Comparing methods with experiment: bulk modulus

MgCd3 (P63/mmc). Calculations give 65 GPa with LDA. In the lab it is 40.1 GPa (Voigt average from measured stiffnesses).

cotunnite HfO2 (Pnma). Calculations give 251 GPa with r²SCAN. Experiment gives 340 GPa (PbCl2 type).

YAl2 (Fd-3m). Calculations give 79.97 GPa with PBE, 87.65 GPa with LDA and 85.7 GPa with r²SCAN. In the lab it is 80 GPa.

KBrO3 (R3m). Calculations give 12.57 GPa with PET-OMat-S (machine-learned potential), 21.06 GPa with PBEsol and 22.4 GPa with r²SCAN. In the lab it is 18.8 GPa (powder, high-pressure X-ray diffraction).

Dy2Ti2O7 (Fd-3m). Calculations give 208 GPa with r²SCAN. In the lab it is 197 GPa (single crystal, resonant ultrasound spectroscopy).

Er2Ti2O7 (Fd-3m). Calculations give 211 GPa with r²SCAN and 210 GPa with r2SCAN+U. Experiment gives 220 GPa (cubic pyrochlore, powder, high-pressure XRD equation of state).

C6H9N3O2 (P21). Calculations give 19.39 GPa with rVV10. Measurements give 11.6 GPa (single crystal, 298 K, high-pressure single-crystal X-ray diffraction).

fcc Pb. Calculations give 44.2 GPa with r²SCAN, 40.13 GPa with PBE and 52.4 GPa with LDA. In the lab it is 43 GPa (300 K), 41 GPa (approximate) and 44 GPa (approximate value).

Mg3Al2Si3O12 garnet. Calculations give 166 GPa with PBEsol, 173 GPa with PBE0 and 175 GPa with r²SCAN. Experiment gives 173 GPa (pyrope), 165.8 GPa (pyrope, from measured single-crystal elastic constants), 172 GPa (pyrope, garnet, 298 K, isothermal, Birch-Murnaghan fit with K0' = 1.6, X-ray compression) and 169 GPa (pyrope, 300 K).

scheelite-type BaMoO4 (I41/a). Calculations give 55 GPa with PBE, 72.3 GPa with LDA and 59 GPa with HSE06. In the lab it is 56 GPa (scheelite, high-pressure synchrotron powder X-ray diffraction).

tetragonal TiH2. Calculations give 138.8 GPa with PET-OMAD-S (machine-learned potential), 129.9 GPa with PET-OMat-S (machine-learned potential) and 158.7 GPa with LDA. In the lab it is 142 GPa (powder, synchrotron X-ray diffraction to 90 GPa) and 146 GPa (powder, synchrotron X-ray diffraction in a diamond anvil cell to 34 GPa).

Zr2Co (I4/mcm). Calculations give 120.5 GPa with MACE-MPA-0 (machine-learned potential), 108 GPa with r²SCAN and 122.1 GPa with PBEsol. Experiment gives 100 GPa (tetragonal CuAl2-type, 303 K, high-pressure synchrotron XRD).